{"compound": "(001)-oriented cubic Ru surface", "space_group": "Fm3̄m, no. 225", "system": "thickness t = 16.9 Å", "method": "DFT (PBEsol)", "workfunction [eV]": 5.00, "measured": "Ru (P63/mmc): work function 5.52 eV ((001) face, macroscopic work function)"}
{"compound": "C", "system": "N substituting for C in a sheet, 1 in 32", "method": "DFT (r2SCAN)", "remark": "doubtful", "workfunction [eV]": 3.43}
{"compound": "(110)-oriented tetragonal PtNiSi₂ surface", "space_group": "P4mm, no. 99", "system": "thickness t = 4.6 Å", "method": "DFT (PBEsol)", "workfunction [eV]": 5.01}
{"compound": "GeIn₂Te₄", "system": "neutral point defect V_In in a sheet, supercell of 28 atoms", "method": "DFT (r2SCAN)", "remark": "doubtful", "workfunction [eV]": 5.42}
{"compound": "AlWRu", "space_group": "P3m1", "system": "(11-20) surface, 4.2 Å film", "method": "DFT (PBE)", "workfunction [eV]": 3.96}
{"compound": "ZrN", "system": "(10-10) film, about 8 Å thick, with Hf for the outermost Zr", "method": "DFT-LDA", "workfunction [eV]": 3.89}
{"compound": "TaSnSe₄", "system": "nanosheet", "method": "WC", "remark": "doubtful", "workfunction [eV]": 5.26}
{"compound": "(112̄0)-oriented trigonal ScCoTeSe surface", "space_group": "P3m1, no. 156", "system": "thickness t = 5.5 Å", "method": "DFT-LDA", "workfunction [eV]": 4.22}
{"compound": "(112̄0)-oriented WC-type NbN surface", "space_group": "P6̄m2, no. 187", "system": "thickness t = 8.9 Å", "method": "DFT (r2SCAN)", "workfunction [eV]": 4.16, "measured": "NbN (phase not stated): work function 3.92 eV"}
{"compound": "(100)-oriented monoclinic Nb₂W₃Mo₂ surface", "space_group": "C2/m, no. 12", "system": "thickness t = 4.9 Å", "method": "DFT (PBEsol)", "workfunction [eV]": 3.99}
{"compound": "(110)-oriented cubic Mo surface", "space_group": "Im3̄m, no. 229", "system": "thickness t = 20.1 Å", "method": "optB86b-vdW", "workfunction [eV]": 4.76, "measured": "work function 4.95 eV ((110) face)"}
{"compound": "(110)-oriented tetragonal TaRuNiAl surface", "space_group": "P4mm, no. 99", "system": "thickness t = 4.2 Å", "method": "DFT (PBEsol)", "workfunction [eV]": 4.56}